formula, symmetry, case, method, remark, result, measured
Heusler Ni2NbAl, -, -, r²SCAN+D4, -, energy of formation -0.45 eV/atom, -
O3-LiVO2, -, -, r²SCAN+D4, in its own antiferromagnetic order, net moment 0.00 μB/atom, -
cubanite (CuFe2S3), Pnma, -, r²SCAN+rVV10, -, isotropic shear modulus 24.9 GPa; isotropic Young's modulus 67.0 GPa; isotropic Poisson's ratio 0.346; elastic constant C11 116 GPa; elastic constant C12 49.2 GPa; elastic constant C13 51.0 GPa, -
ThOSe, P4/nmm, -, revPBE, -, lattice constant a 4.054 Å; lattice constant c 7.156 Å, "a = 4.038, c = 7.019 Å (PbFCl type, X-ray diffraction)"
rock-salt TbN, -, -, HSEsol, -, bulk modulus 181 GPa, bulk modulus = 176 GPa (high-pressure X-ray powder diffraction to 43 GPa)
La3Ni, Pnma, -, PBE0, -, energy of formation -0.19 eV/atom, formation enthalpy = -52.1 kJ/mol
2H-GaS, -, -, PBEsol, -, isotropic shear modulus 15.1 GPa; isotropic Young's modulus 36.8 GPa; isotropic Poisson's ratio 0.219; elastic constant C11 110 GPa; elastic constant C12 27.4 GPa; elastic constant C13 3.7 GPa, "C11 = 157 GPa (β, single crystal, Brillouin scattering), C12 = 33 GPa, C13 = 15 GPa (β, single crystal, Brillouin scattering)"
B2 CsI, -, -, optB88-vdW, -, lattice constant a 4.547 Å, "a = 4.56 Å (CsCl type (B2), 298 K)"
GaBr3, P21/c, -, HSE06, -, volume 42.5 Å³/atom, volume = 32.76 Å³/atom (diffraction)
Nd2Zr2O7, Fd-3m, -, revTPSS, without LO-TO splitting, top optical phonon 739 cm-1, -
BaPd(IO3)4, P1, -, "r²SCAN, corrected for spin-orbit coupling", -, calculated least direct gap 2.34 eV, band gap = 1.97 eV (UV-vis diffuse reflectance)
AgAsSe2, R-3m, -, optB88-vdW, -, volume 21.9 Å³/atom, volume = 22.54 Å³/atom (diffraction)
cubic BaZrO3, Pm-3m, geometry optimized with r2SCAN, "G0W0 and the Bethe-Salpeter equation, for the lowest exciton, which may be dark or indirect", "estimated for the indirect exciton, with the direct one at 5.14 eV", calculated optical gap 4.83 eV, band gap = 5.3 eV (cubic perovskite)
SrMgF4, P21, -, r2SCAN, -, volume 13.2 Å³/atom, "volume = 13.31 Å³/atom (298 K, diffraction)"
GaNb4S8, F-43m, -, r2SCAN, -, energy of formation -1.20 eV/atom, -
P2Se5, P21/c, -, revPBE, it relaxed far from the starting structure, energy of formation -0.05 eV/atom, -
monoclinic WO3, P21/c, -, SCAN, -, energy of formation -2.28 eV/atom, "formation enthalpy = -201.45 kcal/mol (298 K, yellow form)"
trirutile-type NiTa2O6, -, at the r2SCAN+U geometry, HSE06, -, calculated least direct gap 4.51 eV, -
hexagonal VSi2, -, -, r2SCAN, -, spin moment of V 0.18 μB, -
Cs2CuNbSe4, Fddd, -, r²SCAN+rVV10, -, calculated least direct gap 2.24 eV, -
AuGa2, Fm-3m, -, LDA, -, elastic constant C33 115 GPa; elastic constant C44 26.7 GPa; elastic constant C66 26.7 GPa, -
wolframite InNbO4, -, -, r²SCAN+rVV10, -, elastic constant C33 297 GPa; elastic constant C44 69.6 GPa; elastic constant C66 64.1 GPa, -
NaCl-type NdN, -, -, PBE, -, volume 17.2 Å³/atom, volume = 17.08 Å³/atom (diffraction)
spessartine (Mn3Al2Si3O12), -, -, r²SCAN0, -, volume 9.6 Å³/atom, "volume = 9.77 Å³/atom (103 K, diffraction)"